Simulation summary

When BiSeI (Pnma) is calculated with PBEsol, the heat of formation is -0.53 eV atom⁻¹. When BiSeI (Pnma) is measured, the formation enthalpy is -102.7 kJ/mol (powder, 298 K, EMF of concentration cells). When the Ga(Sn) defect (site 3 of 4) in trigonal ordered Sn0.5Ge0.5 (#156) (on 1 of 16 sublattice sites) is calculated with r2SCAN, the calculated E_LUMO − E_HOMO is 0.000 eV. When CuZnSe2 (R3m) is calculated with LDA (remark: doubtful: it includes the strain energy of another functional's geometry), the heat of formation is -0.35 eV atom⁻¹. We ran r2SCAN on the (110) surface of LiMg2Pt (Fm-3m) (4.5 Å film) (remark: doubtful: it includes the strain energy of another functional's geometry) and found that its γ_surf is 1.01 J/m^2. When cubic SrPbNiWO6 (#216) is calculated with SCAN, the cell volume per atom is 12.3 Å^3/atom. When tetragonal ordered Zn0.5Cd0.5S (#115) is calculated with PBEsol, the ρ is 4.605 g cm⁻³, the average nearest-neighbor distance is 2.381 Å, the average nearest-neighbor distance around Cd (CN = 4) is 2.506 Å and the average nearest-neighbor distance around Zn (CN = 4) is 2.339 Å. We ran PBEsol on the Ga(Si) defect in zinc-blende Si0.5Ge0.5 (6.25% Ga-doped) and found that its length of lattice vector a is 5.565 Å, its ⟨d_NN⟩ (dopant site, 4-fold coordination) is 2.434 Å and its per-atom volume change ΔV/V_0 is 0.404 %. We ran rigid-ion Morse (force field) on monoclinic TiSi2O6 (#15) and found that its cell volume per atom is 11.5 Å^3/atom. When monoclinic ordered Si0.75Ge0.25O2 (#5) is calculated with rigid-ion Morse (force field), the cell volume per atom is 14.5 Å^3/atom. When a sheet of trigonal PbBrI (#156) (N = 3 layers) is calculated with LDA, the energy of cleavage is 0.13 J/m^2. We ran PBE on Ta substituting for Nb in Tl3NbSe4 (I-43m) (1 in 4) and found that its substitution energy is -0.01 eV. We ran PBEsol on the La(Y) defect in tetragonal YB2C2 (#127) (on 1 of 8 sublattice sites) and found that its substitution energy is 0.39 eV. We ran SevenNet-0+D3(BJ) (machine-learned potential) on the Cl(Te) defect (site 3 of 3) in trigonal ordered BiTe0.5Se0.5 (#156) (on 1 of 9 sublattice sites) and found that its substitution energy is -0.90 eV. We ran revPBE+D3(BJ) on a hexagonal CdTe(11-20) slab (thickness t = 9.3 Å) (remark: doubtful: it includes the strain energy of another functional's geometry) and found that its γ_surf is 0.39 J/m^2. When a sheet of rhombohedral ordered In0.5Ga0.5S (#160) (number of layers: 1) is calculated with HSE06@PBE, the calculated bandgap energy is 2.86 eV. We ran LDA on the (110) surface of GeSiO4 (C2221) (5.0 Å film) and found that its calculated minimum direct band gap is 4.364 eV. We ran CHGNet 0.3.0 (machine-learned potential) on monoclinic ZrO2 (P21/c) and found that its cell volume per atom is 12.3 Å^3/atom. In experiments on ZrO2 (P21/c), the volume is 11.74 Å³/atom (diffraction). When the V(Se)× defect (site 1 of 4) in monoclinic Nb3MoS4Se4 (#6) (24-atom host supercell, chemical potentials taken from the elemental phases) is calculated with LDA (remark: doubtful: it includes the strain energy of another functional's geometry), the E_f is 2.83 eV. When Ga substituting for Si (next to 2 Nb, 5 Si and 3 W) in NbWSi4 (C2/m) (8.33% Ga) is calculated with r2SCAN, the electronic density of states near the Fermi level (within about 0.4 eV) is 0.277 states/eV per atom. When Mg4CdS5 (I-4m2) is calculated with PBE, the calculated minimum direct band gap is 2.715 eV. We ran r2SCAN on a tetragonal In2Te5(100) slab (#87) (thickness t = 12.0 Å) and found that its ionisation energy is 5.61 eV. When the Sb(Sn) defect in cubic IrSn2 (#225) (25% Sb-doped) is calculated with LDA, the electronic density of states near the Fermi level (within about 0.4 eV) is 0.304 states/eV per atom. We ran PBEsol on the (100) surface of HfZrC (Pmn21) (6.6 Å film) and found that its WF is 3.21 eV. We ran AM05+U on trigonal BaSrMnSnO6 (#156) and found that its m_e* is 1.88 m_e. When a t-Te(0001) slab (thickness t = 6.0 Å) is calculated with HSE06, the calculated minimum direct band gap is 1.247 eV. Experiment gives bulk Te (P3121) a band gap of 0.34 eV (300 K). We ran PW91 on the V(Ge)× defect in tetragonal PdNiGe (#129) (24-atom host supercell, chemical potentials taken from the elemental phases) (remark: doubtful: it includes the strain energy of another functional's geometry) and found that its E_f is 1.87 eV. When the (10-10) surface of wurtzite ZnSe (P63mc) (3.4 Å film) is calculated with HSE06@PBE, the electron affinity χ is 3.10 eV. Measurements on ZnSe (F-43m) find an electron affinity of 4.09 eV (approximate value). We ran revPBE on a tetragonal Fe4Ni(001) slab (#139) (thickness t = 7.1 Å) (remark: doubtful: it includes the strain energy of another functional's geometry) and found that its γ_surf is 2.63 J/m^2. When the V(Cl)× defect in cubic Ca3AsCl3 (#221) (28 atoms/cell) is calculated with r2SCAN, the net spin magnetic moment per cell is 0.999 Bohr magnetons and the largest atomic spin magnetic moment is 0.032 Bohr magnetons. We ran LDA on monoclinic ordered Sb2Se1.5S1.5 (#10) and found that its cell volume per atom is 24.2 Å^3/atom. We ran r²SCAN+rVV10 on the Co(Fe) defect in tetragonal LiFeP (#129) (on 1 of 8 sublattice sites) (remark: doubtful: it includes the strain energy of another functional's geometry) and found that its substitution energy is -0.66 eV. When the (11-20) surface of Y2In (P63/mmc) (10.6 Å film) is calculated with PBEsol, the electronic density of states near the Fermi level (within about 0.2 eV) is 1.156 states/eV per atom.